| crystal | symmetry | case | theory | result | measured |
|---|---|---|---|---|---|
| hexagonal TiO2 | P6222 | - | PBE | average volume per atom 20.2 A^3/atom | TiO2 (P42/mnm): volume = 10.39 Å³/atom (300 K, diffraction) |
| NaO | Immm | -3.6% biaxial strain in the (010) plane | PBE | reciprocal of the direction-averaged inverse hole effective mass 2.725 m_e; strain energy per atom 11.96 meV per atom; average of the two in-plane principal stresses (tension taken as positive) -3.858 GPa | - |